Calculated properties

| Compound | Symmetry | System | Theory | Remark | Result | lab value |
|---|---|---|---|---|---|---|
| AlB3P4 | R3m | S_P (site 3 of 4), sublattice concentration 1/16 | DFT-LDA | doubtful: it includes the strain energy of another functional's geometry | ΔE_sub -0.87 eV | - |
| KSc2F7 (potassium scandium fluoride) | Cmmm | - | DD-PBE0 | - | computed widest band gap in the vicinity of the Fermi level 11.32 eV; computed energy gap between occupied and unoccupied states 11.32 eV | - |
| Al5As3Sb2 | Cm | - | r2SCAN meta-GGA | doubtful: two programs disagree under PBEsol | m_h* (harmonic average over directions) 0.358 m₀ | - |
| In5P3As2 | C2/m | Sn substituting for P (site 2 of 2), 1 in 9 | DFT (PBEsol) | - | a 6.788 Å; lattice parameter b 3.935 Å; cell parameter along the c axis 16.42 Å; average distance from the impurity site to the 6 nearest atoms 2.973 Å; relative variation of the volume per atom 2.270 % | - |
| Ga2TeS | C2/m | 2D form, 2 monolayers | r²SCAN+D3(BJ) | - | E_vac − E_CBM 4.03 eV | - |
| Ta2WMoC4 | P3m1 | - | r²SCAN+D3(BJ)-ATM+SOC | - | density of states N(E) averaged over approximately E_F ± 0.4 eV 0.468 states/eV per atom | - |
| Cs3AuGe4 (cesium gold germanide) | Pmmn | (001) slab, t_film = 12.2 Å | vdW-DF3-opt1 | doubtful: it includes the strain energy of another functional's geometry | surface formation energy 0.47 J m-2 | - |
| Sr2MnS2F2 | P-4m2 | Fe_Mn, sublattice concentration 1/4 | optB88-vdW | doubtful: it includes the strain energy of another functional's geometry | ΔE_sub 0.91 eV | - |
| Sr2NbN3 (strontium niobium nitride) | C2/c | Ir_Nb, sublattice concentration 1/4 | HSE06 hybrid DFT | - | a 5.867 Å; lattice parameter b 11.21 Å; cell parameter along the c axis 12.63 Å; average distance from the impurity site to the 4 nearest atoms 1.923 Å; relative variation of the volume per atom -2.068 % | - |
| L12 AgCu3(111) | - | t_film = 6.4 Å | LDA (VWN) | doubtful: the k-mesh, or the interpolation on it, may be too coarse | density of states N(E) averaged over approximately E_F ± 0.2 eV 0.573 states/eV per atom | - |
| Y2PdGa2 intermetallic | C2/m | (010) slab, t_film = 4.3 Å | PET-OMat-S (machine-learned potential) | - | surface formation energy 1.20 J m-2 | - |
| Cr3Si-type V3Pt | - | - | AM05 | doubtful: it includes the strain energy of another functional's geometry | E_f -0.44 eV atom⁻¹ | - |
| Sc2CuGa2 | P4/mbm | - | DFT (PBEsol) | - | density of states N(E) averaged over approximately E_F ± 0.4 eV 0.646 states/eV per atom | - |
| Mg2Ti3AlS8 (magnesium titanium aluminum sulfide) | R-3m | Ag_Mg, sublattice concentration 1/4 | MACE-MPA-0 (machine-learned potential) | - | ΔE_sub 1.65 eV | - |
| Tl5BiTe4 (thallium bismuth telluride) | C2/m | - | r2SCAN meta-GGA | - | computed direct gap E_g,dir 0.758 eV | - |
| chalcopyrite MgSiP2 | - | W_Si, sublattice concentration 1/10 | GW (G0W0 from PBE) | - | computed widest band gap in the vicinity of the Fermi level 1.289 eV; computed energy gap between occupied and unoccupied states 0.403 eV | undoped MgSiP2 (chalcopyrite, I-42d): band gap = 2.34 eV (UV-vis-NIR transmittance) |
| In3Se (indium selenide) | R-3m | (10-10) slab, t_film = 3.4 Å | r²SCAN+D3(BJ) | - | computed band gap E_g 0.00 eV | - |
| SnGe2Si7 | P1 | neutral V_Ge (site 2 of 2), 30-atom cell, μ_i = μ_i(pure element) | WC | doubtful: it includes the strain energy of another functional's geometry | energy of formation 2.89 eV | - |
| Ca4Ni3Bi8 | P-4m2 | neutral Bi vacancy (site 1 of 4), 30-atom cell | HISS | doubtful: the cells may differ in a second way, such as a distortion that only some of them made, so their differences needn't come from the stated change | density of states N(E) averaged over approximately E_F ± 0.4 eV 0.410 states/eV per atom | - |
| TiCr2 intermetallic | Fd-3m | Zr_Cr, sublattice concentration 1/16 | DFT (PBEsol) | - | ΔE_sub 1.80 eV | - |
| Co2CuAg4Al intermetallic | P4mm | - | EAM (force field) | - | θ_D from the mean sound velocity 302.1 K | - |
| Zr2TiS3Se3 | R3 | - | CAM-B3LYP | - | median photon energy hν for optical transitions 7.124 eV | - |
| ScNi2Zn intermetallic | P4/mmm | neutral Zn_Ni, 32-atom cell, μ_i = μ_i(pure element) | MACE-MPA-0 (machine-learned potential) | - | energy of formation 0.57 eV | - |
| ZnTa2O6 | Imm2 | (100) surface, 5.6 Å film | r2SCAN meta-GGA | - | computed direct gap E_g,dir 4.223 eV | bulk ZnTa2O6 (Pbcn): band gap = 4.36 eV |
| Ta4CoP | I422 | Te substituting for P, 1 in 4 | r²SCAN+SOC | - | density of states N(E) averaged over approximately E_F ± 0.4 eV 0.570 states/eV per atom | - |
| Ga5N2As2Sb | R3m | - | DFT (PBEsol) | - | E_f -0.01 eV atom⁻¹ | - |
| Y8Ge5S | I-4 | neutral V_Y (3-fold site), 28-atom host supercell | r2SCAN meta-GGA | - | density of states N(E) averaged over approximately E_F ± 0.4 eV 0.451 states/eV per atom | - |
| ZrSn3S8 (zirconium tin sulfide) | P3m1 | P_S (site 4 of 8), sublattice concentration 1/24 | r²SCAN+D3(BJ) | - | total magnetic moment per cell 1 μ_B; largest single-site spin moment (m_max) 0.459 μ_B | - |
| rock-salt InP | Fm-3m | Si substituting for In, 1 in 16 | HSE06 hybrid DFT | - | ΔE_sub 0.26 eV | - |
| SrWO4 (strontium tungsten oxide) | C2/c | Fe_W, sublattice concentration 1/4 | HSE06 hybrid DFT | - | computed widest band gap in the vicinity of the Fermi level 3.591 eV; computed energy gap between occupied and unoccupied states 3.591 eV; total magnetic moment per cell 2 μ_B; largest single-site spin moment (m_max) 1.506 μ_B | - |
| BaSr2FeSn2O9 | P-3m1 | - | MACE-MPA-0 (machine-learned potential) | - | cell volume per atom 13.7 Å^3/atom | - |
| Lu2Sc2HfN4 (lutetium scandium hafnium nitride) | Cm | - | r2SCAN meta-GGA | - | density ρ 9.080 g/cm3; average nearest-neighbor distance 2.206 Å; a 10.30 Å; lattice parameter b 4.644 Å; cell parameter along the c axis 7.282 Å; interaxial angle β in the conventional cell 134.9 degrees | - |